Computed values

With rev-vdW-DF2, we obtain for TiSeS4 in P2/m a modulus of rigidity (Hill average) of 27.28 GPa, a Young's modulus E in the Hill approximation of 66.26 GPa and a Voigt-Reuss-Hill Poisson ratio ν_VRH of 0.215.
Calculations on tetragonal ScBaSiF in P4/nmm with SevenNet-0 (machine-learned potential) yield a modulus of rigidity (Hill average) of 20.18 GPa, a Young's modulus E in the Hill approximation of 52.92 GPa, a C11 of 64.65 GPa, a C12 of 36.62 GPa, a C13 of 39.28 GPa and a C33 of 61.10 GPa.
Calculations on SrAuZn2Ga in I4mm with PET-OMat-S (machine-learned potential) yield a modulus of rigidity (Hill average) of 19.07 GPa, a Young's modulus E in the Hill approximation of 51.38 GPa, a C11 of 87.32 GPa, a C12 of 31.34 GPa, a C13 of 47.02 GPa and a C33 of 80.49 GPa.
Calculations on rhombohedral Zr3Te2Se in R32 with GGA-PBEsol yield a modulus of rigidity (Hill average) of 66.57 GPa, a Young's modulus E in the Hill approximation of 166.6 GPa, a C11 of 156.4 GPa, a C12 of 66.32 GPa, a C13 of 91.91 GPa and a C33 of 215.3 GPa.
Calculations on orthorhombic InCd2Ag3Ba3Ge6 in F222 with PET-OMat-S (machine-learned potential) yield a modulus of rigidity (Hill average) of 26.02 GPa, a Young's modulus E in the Hill approximation of 66.15 GPa, a Voigt-Reuss-Hill Poisson ratio ν_VRH of 0.271, a longitudinal wave velocity of the polycrystalline aggregate of 3.510 km/s, a transverse wave speed cT in a polycrystalline solid of 1.967 km/s and a θD^el of 223.3 K.
With MACE-MPA-0 (machine-learned potential), we obtain for CdPtSn in F-43m (on the lattice of MgPtSn) a modulus of rigidity (Hill average) of 20.28 GPa, a Young's modulus E in the Hill approximation of 57.09 GPa, a C11 of 127.6 GPa, a C12 of 90.79 GPa, a C44 of 21.63 GPa and a Voigt-Reuss-Hill Poisson ratio ν_VRH of 0.408.
Calculations on hexagonal ordered Cs2Rb0.5K0.5P in P-62m with PET-OMat-S (machine-learned potential) yield a modulus of rigidity (Hill average) of 5.31 GPa, a Young's modulus E in the Hill approximation of 13.68 GPa, a C11 of 17.92 GPa, a C12 of 8.81 GPa, a C13 of 6.43 GPa and a C33 of 18.24 GPa.
With GGA-PBEsol, we obtain for triclinic TeS in P1 a modulus of rigidity (Hill average) of 16.35 GPa, a Young's modulus E in the Hill approximation of 40.67 GPa, a Voigt-Reuss-Hill Poisson ratio ν_VRH of 0.244, a longitudinal wave velocity of the polycrystalline aggregate of 3.089 km/s and a transverse wave speed cT in a polycrystalline solid of 1.798 km/s.
Calculations on tetragonal Ga5Ti4Sc in P4/mmm with PET-OMat-S (machine-learned potential) yield a modulus of rigidity (Hill average) of 54.42 GPa, a Young's modulus E in the Hill approximation of 138.8 GPa, a C11 of 151.8 GPa, a C12 of 66.13 GPa, a C13 of 83.31 GPa and a C33 of 159.8 GPa.
Calculations on tetragonal BeCP2 in I-42d with GGA-PBEsol yield a modulus of rigidity (Hill average) of 17.40 GPa, a Young's modulus E in the Hill approximation of 46.04 GPa, a C11 of 44.42 GPa, a C12 of 22.88 GPa and a C13 of 46.86 GPa.
With PET-OMAD-S (machine-learned potential), we obtain for trigonal Ga3Au4Sb3 in P3m1 a modulus of rigidity (Hill average) of 6.82 GPa, a Young's modulus E in the Hill approximation of 19.92 GPa, a C11 of 104.4 GPa, a C12 of 75.51 GPa, a C13 of 71.43 GPa and a C33 of 113.2 GPa.
Experiment gives unstrained Ti2O3 (α-Al2O3 type, R-3c) a shear modulus of 93.92 GPa (300 K, Hill average of single-crystal constants, ultrasonic pulse) and a Poisson's ratio of 0.303 (300 K, Hill average of single-crystal constants, ultrasonic pulse). With MACE-MPA-0 (machine-learned potential), we obtain for cubic Ti2O3 in Ia-3 (lattice parameters set to Mn2O3 values) a modulus of rigidity (Hill average) of 41.54 GPa, a Young's modulus E in the Hill approximation of 112.6 GPa, a C11 of 187.2 GPa, a C12 of 101.3 GPa, a C44 of 40.62 GPa and a Voigt-Reuss-Hill Poisson ratio ν_VRH of 0.356.
Calculations on tetragonal Al3Ir2Mn in P4/mmm with MACE-MPA-0 (machine-learned potential) yield a modulus of rigidity (Hill average) of 103.7 GPa, a Young's modulus E in the Hill approximation of 256.7 GPa, a C11 of 278.1 GPa, a C12 of 115.7 GPa, a C13 of 113.2 GPa and a C33 of 233.9 GPa.
Calculations on orthorhombic CN in Pnnm with r²SCAN yield a modulus of rigidity (Hill average) of 349.1 GPa, a Young's modulus E in the Hill approximation of 791.6 GPa, a Voigt-Reuss-Hill Poisson ratio ν_VRH of 0.134, a longitudinal wave velocity of the polycrystalline aggregate of 15.36 km/s and a transverse wave speed cT in a polycrystalline solid of 9.983 km/s.
Calculations on MgHg2F6 in P-31m with GGA-PBEsol yield a modulus of rigidity (Hill average) of 16.57 GPa, a Young's modulus E in the Hill approximation of 46.52 GPa, a C11 of 125.7 GPa, a C12 of 84.84 GPa, a C13 of 70.45 GPa and a C33 of 76.01 GPa.
With PET-MAD-S 1.6 (machine-learned potential), we obtain for monoclinic PdNb2Se4 in C2/m a modulus of rigidity (Hill average) of 29.34 GPa, a Young's modulus E in the Hill approximation of 78.43 GPa, a Voigt-Reuss-Hill Poisson ratio ν_VRH of 0.337, a longitudinal wave velocity of the polycrystalline aggregate of 4.072 km/s, a transverse wave speed cT in a polycrystalline solid of 2.021 km/s and a θD^el of 248.4 K.
Calculations on tetragonal In2CuCo2 in I4/mmm with PET-OMat-S (machine-learned potential) yield a modulus of rigidity (Hill average) of 29.03 GPa, a Young's modulus E in the Hill approximation of 79.52 GPa, a Voigt-Reuss-Hill Poisson ratio ν_VRH of 0.370, a longitudinal wave velocity of the polycrystalline aggregate of 3.966 km/s, a transverse wave speed cT in a polycrystalline solid of 1.804 km/s and a θD^el of 243.9 K.
Calculations on tetragonal Sn2AlPt9 in P4/mmm with MACE-MPA-0 (machine-learned potential) yield a modulus of rigidity (Hill average) of 59.95 GPa, a Young's modulus E in the Hill approximation of 164.5 GPa, a C11 of 272.2 GPa, a C12 of 183.4 GPa, a C13 of 183.2 GPa and a C33 of 281.1 GPa.
With SevenNet-0 (machine-learned potential), we obtain for VFeIr2 in Pmmm a modulus of rigidity (Hill average) of 57.30 GPa, a Young's modulus E in the Hill approximation of 159.1 GPa, a Voigt-Reuss-Hill Poisson ratio ν_VRH of 0.389, a longitudinal wave velocity of the polycrystalline aggregate of 4.577 km/s, a transverse wave speed cT in a polycrystalline solid of 1.954 km/s and a θD^el of 275.5 K.
Experimentally, Ba2MnWO6 (Fm-3m) has an ordered moment of 4.5 μB (cubic double perovskite, for Mn, 2 K, neutron powder diffraction). With r²SCAN, we obtain for double perovskite Ba2MnWO6 in Fm-3m (remark: not the ground state) a modulus of rigidity (Hill average) of 67.93 GPa, a Young's modulus E in the Hill approximation of 174.9 GPa, a C11 of 208.4 GPa, a C12 of 101.5 GPa, a C44 of 79.76 GPa and a highest spin moment of any atom of 4.494 μ_B.
Calculations on trigonal In2Zn2S2Se3 in P-3m1 with PET-MAD-S 1.6+D3(BJ) (machine-learned potential) yield a modulus of rigidity (Hill average) of 15.88 GPa, a Young's modulus E in the Hill approximation of 42.24 GPa, a C11 of 88.49 GPa, a C12 of 43.84 GPa, a C13 of 16.92 GPa and a C33 of 58.00 GPa.
Calculations on trigonal BAl2Sb2As in P3m1 with GGA-PBEsol yield a modulus of rigidity (Hill average) of 23.50 GPa, a Young's modulus E in the Hill approximation of 62.42 GPa, a C11 of 77.25 GPa, a C12 of 46.68 GPa, a C13 of 38.90 GPa and a C33 of 161.1 GPa.
Calculations on tetragonal Al6CuPtRu in P4mm with MACE-MPA-0 (machine-learned potential) yield a modulus of rigidity (Hill average) of 54.67 GPa, a Young's modulus E in the Hill approximation of 142.6 GPa, a C11 of 222.4 GPa, a C12 of 45.02 GPa, a C13 of 75.89 GPa and a C33 of 261.3 GPa.
With MACE-MPA-0 (machine-learned potential), we obtain for HfCr6P4 in P-6m2 a modulus of rigidity (Hill average) of 76.80 GPa, a Young's modulus E in the Hill approximation of 200.7 GPa, a C11 of 278.7 GPa, a C12 of 132.7 GPa, a C13 of 139.9 GPa and a C33 of 198.6 GPa.